Task: estimate the HSE06@PBE result for In3AlO6 in R3.
Answer: calculated smallest direct gap 3.148 eV

Task: estimate the PET-MAD-S 1.6+D3(BJ) (machine-learned potential) result for Sc₅AlN₆ in C2/m, monoclinic.
Answer: bulk modulus 212 GPa

Q: What does rev-vdW-DF2 give for rock-salt ScAs in Fm-3m?
A: The volume is 20.5 Å³/atom.
In the lab, it shows a volume of 20.39 Å³/atom (diffraction).

Q: What does PBEsol0 give for wurtzite GaAs (-1.2% biaxial strain in the (0001) plane)?
A: The calculated smallest direct gap is 1.767 eV.
In experiments on unstrained GaAs (F-43m), the band gap is 1.35 eV (direct).